Computed values

Crystal & Space group & Theory & Remark & Formation energy [eV/atom] & lab value \\
\hline
SnSi2Ge3 & No. 156 & SCAN & doubtful: it includes the strain energy of another functional's geometry & 0.1 & - \\
norsethite BaMgC2O6 & No. 167 & LDA & - & -2.5 & formation enthalpy = -2351 kJ/mol (298.15 K, temperature dependence of the solubility product) \\